First-principles data

cubic perovskite NaNbO3, under 2 GPa pressure | r2SCAN+D3(BJ) | volume per atom: 12 Å^3/atom; vs lab value: NaNbO3 (Pm-3m) at ambient pressure: volume 12.24 Å³/atom (diffraction)
CsMgAlP2 (C2/m) | DFT-r2SCAN | average nearest-neighbor distance at the 8-coordinate Mg site: 2.782 Å